Computed values

With r2SCAN+SOC, we obtain for V₆WSi (Pm3̄, #200) an atomic volume of 13.5 Å^3/atom. With GGA-PBEsol, we obtain for D022 WNi₃ an atomic volume of 11.5 Å^3/atom. With r²SCAN, we obtain for ordered Rb₀.₅K₀.₅AuSe₀.₅S₀.₅ (Amm2, #38) an atomic volume of 30.4 Å^3/atom. Calculations on LaScSb (I4/mmm, #139) with vdW-DF-cx yield an atomic volume of 28.1 Å^3/atom. Calculations on CaZrN₂ (R3̄m, #166) (pressurized to 8 GPa) with GGA-PBEsol yield a theoretical energy band gap of 0.29 eV. With r2SCAN+SOC, we obtain for In₄N₃As (Pmm2, #25) an average DOS within approximately ±0.2 eV of the Fermi level of 0.086 states/eV per atom. Calculations on Ba₂AuN (R3m, #160) with evGW0@r2SCAN yield a theoretical energy band gap of 1.13 eV. With r2SCAN+D3(BJ), we obtain for MgZnPb2Br8 (C2/m) (-3% uniaxial strain along [010]) a theoretical energy band gap of 2.89 eV. With rev-vdW-DF2, we obtain for InAl₂N₃ (P3̄m1, #164) (pressurized to 12 GPa) an atomic volume of 9.4 Å^3/atom. Calculations on Sb₂SnSe₅ (P1, #1) (-0.8% biaxial strain parallel to (001)) with SCAN+rVV10 yield an atomic volume of 32.9 Å^3/atom. With LAK, we obtain for Ca4Pt (Pm-3m) (on the lattice of Ca4Ni) a theoretical energy band gap of 0.00 eV. With vdW-DF3-opt1, we obtain for Ti₅WIn₂ (I4/mmm, #139) an average DOS within approximately ±0.2 eV of the Fermi level of 1.141 states/eV per atom. Calculations on In₂SnTeO₈ (Cmmm, #65) with MACE-MPA-0+D3(BJ) (machine-learned potential) (remark: without LO-TO splitting) yield a top zone-centre optical mode of 718 cm⁻¹. In the lab, unstrained ZnTe (P63mc) shows a volume of 27.59 Å³/atom (diffraction). With bond-order (force field), we obtain for wurtzite ZnTe (+0.75% biaxial strain parallel to (101̄0)) an atomic volume of 27.6 Å^3/atom. With HSE, we obtain for Ca₄TaSbN₆ (C2, #5) a Ta–neighbour distance averaged over the 5 closest atoms of 2.074 Å and a Sb–neighbour distance averaged over the 5 closest atoms of 2.123 Å. With rVV10, we obtain for CdBiSbF₈ (Cm, #8) a Hill shear modulus of 18.62 GPa, a Young's modulus E in the Hill approximation of 48.74 GPa and a ν_H of 0.309. With MACE-MPA-0 (machine-learned potential), we obtain for Rb2TlPO4 (Imm2) an atomic volume of 20.0 Å^3/atom. With MACE-MPA-0 (machine-learned potential), we obtain for ordered MgSe₀.₅Te₀.₅ (P4/mmm, #123) (+1.12% [100]/[001] shear strain) an energy relative to the unstrained structure of 0.302 meV per atom and a shear component of the stress tensor of 0.363 GPa. Calculations on CoInSb (F4̄3m, #216) with MACE-MPA-0 (machine-learned potential) yield a v_L (polycrystal) of 3.906 km/s, a transverse acoustic velocity v_T in polycrystalline form of 2.149 km/s and a Debye temperature from elastic constants of 263.0 K. Calculations on ordered Zn₀.₅Hg₀.₅O (C2/c, #15) with GGA-PBEsol (remark: without LO-TO splitting) yield a top zone-centre optical mode of 606 cm⁻¹. Calculations on NbWAlCu (Pmm2) with BEEF-vdW yield an atomic volume of 15.6 Å^3/atom. With TASK, we obtain for Ba₂PtSe (R3̄m, #166) an electron effective mass m* of 0.40 m0. Calculations on CdZn3Se3Te (R3m) with GGA-PBEsol (remark: without LO-TO splitting) yield a top zone-centre optical mode of 202 cm⁻¹. With GGA-PBEsol, we obtain for ordered CdSe₀.₂Te₀.₈ (Imm2, #44) a reciprocal of the direction-averaged inverse hole effective mass of 0.140 m0, a Hill shear modulus of 14.35 GPa, a Young's modulus E in the Hill approximation of 38.75 GPa, a ν_H of 0.350 and a v_L (polycrystal) of 3.269 km/s.